Calculated properties

Q: What does DFT (PBEsol) give for ZnGeSn2O6 (R3)?
A: The calculated widest gap near the Fermi level is 0.975 eV and the calculated gap between filled and empty levels is 0.975 eV.

Task: estimate the HISS result for a neutral hydrogen interstitial defect in AlB6N7 (C2) (56 atoms per supercell).
Answer: calculated widest gap near the Fermi level 3.299 eV, calculated gap between filled and empty levels 2.449 eV, net spin moment of the cell 1 μB and largest spin moment on one atom 0.182 μB

Q: What does HSE06 hybrid DFT give for a neutral selenium-site vacancy in a sheet of ScSeCl (36 atoms per supercell)?
A: The calculated widest gap near the Fermi level is 2.146 eV, the calculated gap between filled and empty levels is 0.306 eV and the largest spin moment on one atom is 0.000 μB.

Task: estimate the HSE06 hybrid DFT result for Zn substituting for Au in CsRb2Au3As2 (R-3m) (1 in 12).
Answer: calculated widest gap near the Fermi level 1.706 eV and calculated gap between filled and empty levels 0.000 eV

Measurements on undoped ZrV2O7 (Pa-3) find an optical gap of 2.05 eV (ceramic, 298 K, UV-vis absorption).
Task: estimate the HSE06 hybrid DFT result for a hydrogen-for-oxygen substitution (next to 1 V) in cubic zirconium vanadate (Pa-3) (substitution level 1/28).
Answer: calculated widest gap near the Fermi level 2.085 eV, calculated gap between filled and empty levels 2.085 eV, net spin moment of the cell 1 μB and largest spin moment on one atom 0.730 μB

Q: What does HSE06+D3(BJ) give for a neutral tellurium-on-selenium antisite defect (site 2 of 3) in In8Te4Se3S (P3m1) (48 atoms per supercell)?
A: The calculated widest gap near the Fermi level is 0.436 eV and the calculated gap between filled and empty levels is 0.436 eV.

When undoped YVO4 (I41/amd) is measured, the band gap is 3.8 eV.
Q: What does DFT-LDA give for an arsenic-for-vanadium substitution in wakefieldite (yttrium orthovanadate) (substitution level 1/8)?
A: The calculated widest gap near the Fermi level is 2.934 eV and the calculated gap between filled and empty levels is 2.934 eV.

Q: What does HSE06 hybrid DFT give for a neutral native strontium interstitial in Sn2SrSe3 (P-3m1) (24 atoms per supercell)?
A: The calculated widest gap near the Fermi level is 0.944 eV and the calculated gap between filled and empty levels is 0.944 eV.

When undoped Ba5Nb4O15 (P-3m1) is measured, the band gap is 3.8 eV.
Task: estimate the HSE06 hybrid DFT result for Sc substituting for Nb (3-fold site) in Ba5Nb4O15 (P-3m1) (1 in 4).
Answer: calculated widest gap near the Fermi level 1.520 eV, calculated gap between filled and empty levels 0.910 eV, net spin moment of the cell 2 μB and largest spin moment on one atom 0.644 μB

Experiment gives ZnCN2 (I-42d) a band gap of 4.32 eV (indirect gap).
Q: What does mBEEF give for zinc cyanamide (C2)?
A: The calculated widest gap near the Fermi level is 4.066 eV and the calculated gap between filled and empty levels is 4.066 eV.

Q: What does evGW0@r²SCAN give for a selenium-for-tantalum substitution in Ta2SrBa3O9 (P-3m1) (substitution level 1/4)?
A: The calculated widest gap near the Fermi level is 2.365 eV and the calculated gap between filled and empty levels is 1.643 eV.

Task: estimate the r²SCAN+D3(BJ)-ATM result for PtZnLa2O6 (C2/m).
Answer: calculated widest gap near the Fermi level 2.137 eV and calculated gap between filled and empty levels 2.137 eV

Task: estimate the HSE06 hybrid DFT result for a neutral In interstitial in InYAl2N4 (P3m1) (under +3% of biaxial strain in the (0001) plane (on the ordered crystal's own axes), 32-atom cell).
Answer: calculated widest gap near the Fermi level 0.542 eV and calculated gap between filled and empty levels 0.000 eV

Q: What does TM give for a chlorine-for-fluorine substitution (4-fold site) in NaF3 (R-3m) (substitution level 1/24)?
A: The calculated widest gap near the Fermi level is 1.339 eV and the calculated gap between filled and empty levels is 1.339 eV.

Q: What does r²SCAN+D3(BJ) give for a neutral silver-site vacancy in Ag2LiRbBr4 (I222) (32 atoms per supercell)?
A: The calculated widest gap near the Fermi level is 2.324 eV and the calculated gap between filled and empty levels is 0.000 eV.

Measurements on undoped Ta2O5 (phase not stated) find a band gap of 3.9 eV.
Q: What does HSE06 hybrid DFT give for Al substituting for Ta in Ta2O5 (Pmmn) (6.25% Al) (remark: doubtful: the moment doesn't fit the electron count, so bands are partly filled on this k-mesh)?
A: The calculated widest gap near the Fermi level is 2.065 eV, the calculated gap between filled and empty levels is 0.000 eV, the net spin moment of the cell is 1.5 μB and the largest spin moment on one atom is 0.920 μB.

Q: What does PBEsol+D3 give for a neutral carbon-site vacancy in aluminum monoxycarbide (P-4m2) (32 atoms per supercell)?
A: The calculated widest gap near the Fermi level is 0.408 eV and the calculated gap between filled and empty levels is 0.000 eV.

As measured, undoped KTaO3 (Pm-3m) has a band gap of 3.6 eV (powder, diffuse reflectance absorption spectroscopy).
Task: estimate the HSE03 result for Pt substituting for Ta in KTaO3 (Pm-3m) (1 in 7).
Answer: calculated widest gap near the Fermi level 2.882 eV, calculated gap between filled and empty levels 0.332 eV, net spin moment of the cell 1 μB and largest spin moment on one atom 0.402 μB

Measurements on undoped MgTiO3 (geikielite, R-3) find a band gap of 3.7 eV.
Q: What does PBE0 give for a lead-for-titanium substitution in LiNbO3-type magnesium metatitanate (R3c) (substitution level 1/8)?
A: The calculated widest gap near the Fermi level is 5.066 eV and the calculated gap between filled and empty levels is 5.066 eV.

Q: What does HISS give for an iodine-for-sulfur substitution (site 2 of 2) in a sheet of MoW3S4Te4 (substitution level 1/12)?
A: The calculated widest gap near the Fermi level is 0.739 eV, the calculated gap between filled and empty levels is 0.409 eV, the net spin moment of the cell is 1 μB and the largest spin moment on one atom is 0.664 μB.

Task: estimate the HSE06 hybrid DFT result for a phosphorus-for-selenium substitution in Zn5CdSeTe5 (P3m1) (substitution level 1/4).
Answer: calculated widest gap near the Fermi level 1.992 eV and calculated gap between filled and empty levels 0.000 eV

Measurements on BaTiO3 (P4mm) find a band gap of 3.3 eV (n-type).
Task: estimate the DFT (PBEsol) result for a chromium-for-titanium substitution in orthorhombic BTO (substitution level 1/8) (remark: doubtful).
Answer: calculated widest gap near the Fermi level 0.841 eV

Q: What does HSE06 hybrid DFT give for a neutral selenium-site vacancy in FeRbSe2 (C2/c) (32 atoms per supercell)?
A: The calculated widest gap near the Fermi level is 2.090 eV, the calculated gap between filled and empty levels is 2.090 eV, the net spin moment of the cell is 0.000 μB and the largest spin moment on one atom is 3.712 μB.

Q: What does M05-2X give for K substituting for Cs (site 1 of 2) in Cs3RhF6 (R-3) (1 in 9)?
A: The calculated widest gap near the Fermi level is 8.995 eV and the calculated gap between filled and empty levels is 8.995 eV.